Calculated properties

ZnMgSSe (P3m1, No. 156), +0.8% uniaxial strain along [0001] / PET-OMAD-S (machine-learned potential) / strain energy per atom 0.343 meV/atom / uniaxial stress (tension positive) 0.643 GPa
NiMnK3O4 (Cmcm, No. 63) / PBE+U / magnetic moment 0.44 μB per atom
Ga2AsN (P-4m2, No. 115) / PBE / average volume per atom 17.4 Å³/atom
LiCoOSe (R3m), at 6 GPa / PBE+U / computed energy gap 1.23 eV
potassium hexabromoselenate (Fm-3m, No. 225) / LDA (remark: doubtful) / mh* (harmonic average over directions) 0.827 m_0
SrNb2O6 (P4/mmm) / PBEsol / average volume per atom 13.6 Å³/atom; vs expt.: SrNb2O6 (P21/c): volume = 13.18 Å³/atom (diffraction)
GeBiSbSe4 (R3m, No. 160) / r2SCAN+rVV10 / average volume per atom 26.6 Å³/atom
ordered GeS0.25Se0.75 (Pm, No. 6) / rev-vdW-DF2 / shortest Se–neighbor distance in the first coordination shell 2.576 Å / maximum distance from Se to its first-shell neighbors 2.603 Å
SbIn2Bi3 (P-6m2, No. 187) / PET-OMAD-S (machine-learned potential) (remark: without LO-TO splitting) / highest optical phonon frequency at Γ 104 1/cm
ReWO6 (P4/mmm, No. 123), +1.5% biaxial strain in the (001) plane, other dimensions held / PBE / mean nearest-neighbour distance 1.903 Å / shortest W–neighbor distance in the first coordination shell 1.899 Å / maximum distance from W to its first-shell neighbors 1.951 Å
SnPbCs2I6 (P4/m, No. 83), -3.6% biaxial strain in the (001) plane / PET-OMat-S (machine-learned potential) / average volume per atom 47.2 Å³/atom
ordered Hf0.5Zr0.5S2 (P-4m2, No. 115) / HSE06@PBE / computed minimum direct band gap 1.923 eV